DFT results

1. rhombohedral germanium telluride(11-20) surface, t_film = 12.7 Å: HSE06@PBE ionization potential 4.99 eV
2. MoWSe4, sheet: PBEsol ionization potential 5.25 eV
3. In2CTe (R3m): PBE bulk modulus 46 GPa
4. InGaO3(0001) surface (R-3), t_film = 14.1 Å: PBE+D3 electron affinity 4.47 eV
5. alpha-molybdenum trichloride, atomically thin sheet, layer number N = 1: LDA largest spin moment on one atom 0.000 μB
6. ZrTiSe2S2 (P3m1), I substituting for S (site 3 of 4), 1 in 12: SevenNet-0 (machine-learned potential) (remark: doubtful: it includes the strain energy of another functional's geometry) substitution energy 0.14 eV
7. In3GaAlP2As3 (Cm): r2SCAN density 4.852 g/cm³, mean distance to the nearest neighbour 2.473 Å, lattice constant a 21.54 Å, lattice constant b 4.124 Å, lattice constant c 5.826 Å, β of the conventional cell 105.7 °
8. SnSiO4(010) surface (Cmmm), t_film = 16.1 Å: r2SCAN electron affinity 5.26 eV
9. BaCaF4 (R-3m), (11-20) surface, 6.2 Å film: PBE0@PBE electron affinity 0.49 eV
10. PdZn(11-20) surface (R-3m), t_film = 8.5 Å: PBE density of states within about 0.2 eV of the Fermi level 0.346 states/eV per atom
11. SnGeSSe(110) surface (Pmc21), t_film = 5.8 Å: PBE electron affinity 3.46 eV
12. Hf4ZrSe10 (C2/m): r²SCAN+D3(BJ) mean spacing of the layers 6.193 Å
13. Nb2AsP (Pc): AM05 computed gap between filled and empty levels 0.022 eV
14. silver chloride(10-10) surface (P63mc), t_film = 10.9 Å: rSCAN (remark: doubtful: it includes the strain energy of another functional's geometry) surface energy 0.07 J/m2
15. NbWS4 (P-6m2), Cl at the S position (ClS) (next to 3 Nb), with 6.25% chlorine: PBE+D3(BJ) density of states within about 0.4 eV of the Fermi level 0.278 states/eV per atom
16. Ni12Al2BiSb (Fmm2): PBEsol density 9.486 g/cm³, mean distance to the nearest neighbour 2.497 Å, lattice constant a 8.293 Å, lattice constant b 10.41 Å, lattice constant c 8.833 Å, mean distance from Bi to its 12 nearest neighbours 2.618 Å
17. Bi13O20 (I23), Sn substituting for Bi (4-fold site), 1 in 13: PBE lattice constant a 10.40 Å, mean distance from the doped site to its 4 nearest neighbours 1.995 Å, change in volume per atom -1.917 %
18. GeCr2SiTe6 (R3), atomically thin sheet, layer number N = 1: PBE+D3(BJ) formation energy -0.07 eV/atom
19. VW2Si6(010) surface (C2/m), t_film = 9.0 Å: PBEsol work function 4.36 eV
20. tetragonal pentatantalum trisilicide, Nb at the Ta position (NbTa) (4-fold site), with 10% niobium: LDA density of states within about 0.4 eV of the Fermi level 0.372 states/eV per atom
21. LuGaAl2O6 (R3): LDA mean electronic relative permittivity 3.879, long-wavelength refractive index (mean over directions) 1.970, birefringence (extraordinary less ordinary index) -0.053
22. Sn2S3Se (Cm), atomically thin sheet, N = 4 layers: PBE+D3(BJ) (remark: doubtful: the cell may not be fully relaxed) electron affinity 5.12 eV
23. Ag3In(100) surface (C2/m), t_film = 10.1 Å: r2SCAN (remark: doubtful) density of states within about 0.2 eV of the Fermi level 0.280 states/eV per atom
24. LuScSbBi, thin film exposing the (11-20) face, ~9 Å thick, outermost Bi replaced by P: HSEsol computed band gap 0.64 eV
25. HZO(100) surface (I-4m2), t_film = 4.0 Å: HSE06@PBE computed smallest direct gap 6.608 eV
26. MgZn4O5 (R3m), neutral O vacancy (VO) (site 4 of 5), supercell of 30 atoms: HSE06 computed widest gap near the Fermi level 2.206 eV, computed gap between filled and empty levels 2.206 eV [measured: Mg0.2Zn0.8O (wurtzite, P63mc): band gap = 3.58 eV (film, 300 K, UV-Vis transmittance and reflectance)]
27. Pb4SnSe4Te (R3m), (11-20) surface, 4.3 Å film: PBEsol computed smallest direct gap 1.312 eV [measured: bulk Pb4SnSe4Te (alloy, Fm-3m): band gap = 0.14 eV (300 K, handbook value)]
28. indium monotelluride (R3m), atomically thin sheet, layer number N = 1: HSE06@PBE computed smallest direct gap 2.276 eV [measured: InTe (P63/mmc): band gap = 2.1 eV (film, 1 layer, scanning tunnelling spectroscopy)]
29. ZrNiSi2(100) surface (Pmn21), t_film = 7.7 Å: optB86b-vdW work function 4.17 eV
30. zinc metagermanate ilmenite, neutral Zn vacancy (VZn), supercell of 40 atoms: PBEsol mean outward shift of the defect site's first shell of neighbours 0.062 Å, largest shift of a host atom 0.180 Å
31. Sb2Se2Te (R-3m), sheet, 1 layer: MACE-MPA-0+D3(BJ) (machine-learned potential) cleavage energy 0.43 J/m2
32. 4H-silicon carbide (P63mc): PBEsol computed band gap 2.18 eV [measured: band gap = 3.3 eV (4H)]